First-principles data

1. KLaTa<sub>2</sub>O<sub>6</sub> (Fm-3m), strontium substituting for potassium, 1/4 substitution: mBEEF DOS within ~0.4 eV of E<sub>F</sub> 0.301 states/eV per atom
2. Sc<sub>3</sub>Pd<sub>2</sub>Zn<sub>3</sub> (P-62m): HSE (remark: doubtful: it includes the strain energy of another functional's geometry) formation energy from the elements -0.67 eV/atom
3. In<sub>2</sub>Te (P-3m1), bismuth substituting for tellurium, 1/9 substitution: HISS (remark: doubtful) DOS within ~0.4 eV of E<sub>F</sub> 0.227 states/eV per atom
4. delta′-NbN (P6<sub>3</sub>/mmc): PET-OMat-S (machine-learned potential) atomic volume 10.9 Å3/atom [expt.: volume 10.55 Å³/atom (diffraction)]
5. NbAgIn2 (P4/mmm), neutral Ag vacancy, 32-atom cell: GGA-PBEsol DOS within ~0.4 eV of E<sub>F</sub> 0.391 states/eV per atom
6. MgAg<sub>2</sub>SiSe<sub>4</sub> (I-42m): LAK formation energy from the elements -0.61 eV/atom
7. Zn<sub>3</sub>Sn<sub>2</sub>O<sub>7</sub> (Cmc2<sub>1</sub>), neutral hydrogen interstitial defect, vs. pure elements, 48 atoms/cell: r²SCAN formation enthalpy 0.86 eV
8. FrBrCl<sub>3</sub> (P1): r²SCAN lattice constant a 5.594 Å, lattice constant b 7.407 Å, lattice parameter c 9.533 Å
9. MgNi5, (010) film, about 11 Å thick, with Pt for the outermost Ni: HSE net magnetic moment μ 0.40 Bohr magnetons per atom
10. ZrSnS4 (Pmn21), sheet, 1 layer: r2SCAN+rVV10 conduction band minimum below the vacuum level 6.27 eV
11. VIr<sub>3</sub>In<sub>2</sub> (101) surface (P4/mmm), t<sub>film</sub> = 11.2 Å: vdW-DF-cx (remark: doubtful: it includes the strain energy of another functional's geometry) surface energy per unit area 2.35 J/m^2
12. K<sub>2</sub>CrOF<sub>5</sub> (C2/c): HSE calculated maximum bandgap in the neighbourhood of the Fermi energy 3.954 eV, calculated ε(lowest unoccupied) − ε(highest occupied) 3.954 eV, maximum local spin moment 1.041 Bohr magnetons